## SrPbBr<sub>3</sub>Cl (space group Pmm2)
PBEsol results
remark: doubtful
mean electronic dielectric constant ε<sub>∞</sub>: 4.380
directionally averaged long-wavelength refractive index: 2.093

## SnSi5C6 (space group Pmm2)
GFN1-xTB (tight binding) results
remark: without LO-TO splitting
highest phonon wavenumber at q = 0 (without LO–TO splitting): 873 1/cm

## SiO<sub>2</sub> (silicon(IV) oxide) (space group P2<sub>1</sub>/c), ε<sub>biax</sub> = +1.5% in the (100) plane
DD-r2SCANH results
calculated bandgap energy: 10.51 eV
expt.: unstrained SiO2 (amorphous, fused silica): band gap 9.0 eV (298 K)

## intermetallic VPd<sub>2</sub>Zn (space group P4/mmm)
PBEsol results
electron-phonon resistivity at 300 K: 15.0 micro-ohm cm

## intermetallic VCu<sub>3</sub> (space group I4/mmm), lattice fixed to that of VNi<sub>3</sub>
PBEsol results
density of states within about 0.2 eV of the Fermi energy: 1.019 states/eV per atom
mean magnitude of the group velocity on the Fermi surface: 2.054 10⁵ m/s
spin polarization around the Fermi energy: 9.03 %
maximum site-projected spin moment: 0.503 μ_B
Drude plasma energy ħω_p averaged over directions: 3.648 eV
ab-plane unscreened plasma frequency: 4.045 eV

## ordered Zn<sub>0.5</sub>Cd<sub>0.5</sub>P<sub>2</sub> (space group Pc)
LDA results
remark: doubtful: it includes the strain energy of another functional's geometry
formation energy from the elements: -0.16 eV/atom

## stannite copper cadmium tin selenide
PBEsol results
remark: without LO-TO splitting
highest phonon wavenumber at q = 0 (without LO–TO splitting): 224 1/cm

## titanium tungsten silicide (Ti<sub>2</sub>WSi<sub>2</sub>) (space group P4/mbm)
SevenNet-0 (machine-learned potential) results
bulk modulus B<sub>0</sub>: 172 GPa

## ordered W<sub>0.4</sub>Mo<sub>0.6</sub> (space group Fmmm)
r2SCAN results
a-axis lattice constant: 4.462 Å
unit-cell parameter b: 4.468 Å
c-axis lattice parameter: 15.80 Å
density: 13.82 g/cm^3
nearest-neighbor distance averaged over all atoms: 2.734 Å
average distance between W and its 8 nearest neighbours: 2.735 Å

## Ti2NbSi2 (space group P4/mbm), +1.5% uniaxial strain along [110]
r2SCAN results
mean strain normal to the load axis: -0.412 %

## Zn<sub>3</sub>TeS<sub>2</sub> (space group I2<sub>1</sub>2<sub>1</sub>2<sub>1</sub>)
HISS results
calculated direct gap E<sub>g</sub>,dir: 2.469 eV

## zirconium tantalum silicide (ZrTaSi) (space group I4/mmm)
r2SCAN results
a-axis lattice constant: 3.843 Å
c-axis lattice parameter: 14.74 Å
density: 9.158 g/cm^3
nearest-neighbor distance averaged over all atoms: 2.751 Å
average distance between Si and its 9 nearest neighbours: 2.772 Å

## InAl3N4 (space group R3m), +1.2% biaxial strain in the (0001) plane
HSE06 results
calculated bandgap energy: 2.52 eV

## ordered Zr<sub>0.5</sub>Ti<sub>0.5</sub>Si (space group P2<sub>1</sub>/m)
r2SCAN results
electron-phonon resistivity at 300 K: 22.1 micro-ohm cm

## YScZn6 (space group P4/mmm)
HSE06 results
bulk modulus B<sub>0</sub>: 75 GPa

## CdZn<sub>3</sub>S<sub>3</sub>Te (space group Cm)
Stillinger-Weber (force field) results
remark: without LO-TO splitting
highest phonon wavenumber at q = 0 (without LO–TO splitting): 436 1/cm

## barium mercury gold arsenide (Ba<sub>2</sub>HgAuAs<sub>2</sub>) (space group P-6m2)
vdW-DF-C09 results
remark: doubtful: it relaxed to a cell whose proportions differ from the given one's by over 8%
formation energy from the elements: -0.89 eV/atom

## MgZn<sub>2</sub>SSe<sub>2</sub> (space group P3m1)
HSE06 results
calculated bandgap energy: 0.77 eV

## intermetallic Ni<sub>7</sub>Hg (space group Fm-3m)
PBEsol+SOC results
density of states within about 0.2 eV of the Fermi energy: 1.474 states/eV per atom
maximum site-projected spin moment: 0.559 μ_B
magnitude of the largest atomic orbital magnetic moment: 0.054 μ_B

## Ge<sub>2</sub>Si<sub>3</sub>C<sub>3</sub> (space group P3m1), shear strain of +1.5% between the [11-20] and [1-100] directions
r2SCAN results
density of states within about 0.2 eV of the Fermi energy: 0.208 states/eV per atom
elastic strain energy: 1.126 meV atom⁻¹
σ<sub>shear</sub>: 1.731 GPa

## L10 iron platinum (space group P4/mmm)
MACE-MPA-0 (machine-learned potential) results
atomic volume: 14.1 Å³ per atom
expt.: volume 13.70 Å³/atom (diffraction)

## TaVSi<sub>2</sub>P<sub>2</sub> (space group P4mm)
PBEsol results
lowest Γ-point phonon frequency excluding acoustic modes (imaginary reported as negative): 122.6 1/cm

## Fe<sub>2</sub>As (diiron arsenide) (space group P4/nmm)
PBEsol results
density of states within about 0.4 eV of the Fermi energy: 0.986 states/eV per atom
spin polarization around the Fermi energy: -52.64 %
maximum site-projected spin moment: 2.257 μ_B
expt.: ordered moment 1.28 μB (for Fe, neutron diffraction)

## FeS (space group P4/nmm), +2% uniaxial strain along [100]
HSE06+D3(BJ) results
calculated bandgap energy: 0.00 eV
expt.: unstrained FeS (phase not stated): band gap 0.1 eV

## ordered In<sub>0.75</sub>Ga<sub>0.25</sub>P (space group R-3m)
PBEsol results
atomic volume: 19.3 Å³ per atom

## intermetallic Mg<sub>2</sub>AuAg (space group I-4m2)
HSE06 results
remark: doubtful: it includes the strain energy of another functional's geometry
formation energy from the elements: -0.39 eV/atom

## Ca<sub>9</sub>Te<sub>2</sub>Se (space group C2/m)
MACE-MPA-0 (machine-learned potential) results
formation energy from the elements: -0.77 eV/atom

## chalcopyrite cadmium silicon diphosphide, uniaxial strain ε = +0.5% along [100]
LDA results
elastic strain energy: 0.114 meV atom⁻¹
uniaxial stress (tension positive): 0.401 GPa

## BeZn2SSe2 (space group Imm2)
PBEsol results
calculated bandgap energy: 2.01 eV

## CdB2GeO6 (space group R-3)
r2SCAN results
density: 5.157 g/cm^3
nearest-neighbor distance averaged over all atoms: 1.524 Å
a-axis lattice constant: 4.706 Å
c-axis lattice parameter: 15.24 Å
average Cd-site bond length (6 nearest neighbors): 2.325 Å

## niobium titanium carbide (NbTi<sub>5</sub>C<sub>6</sub>) (space group P-3m1), uniaxial ε_[0001] = +3%, ε<sub>⊥</sub> = 0
PET-MAD-S 1.6 (machine-learned potential) results
remark: without LO-TO splitting
highest phonon wavenumber at q = 0 (without LO–TO splitting): 684 1/cm

## radium titanium oxide (RaTiO<sub>3</sub>) (space group Pm-3m)
PBEsol results
mean electronic dielectric constant ε<sub>∞</sub>: 6.935
directionally averaged long-wavelength refractive index: 2.633
refractive index difference n<sub>e</sub> − n<sub>o</sub>: 0.000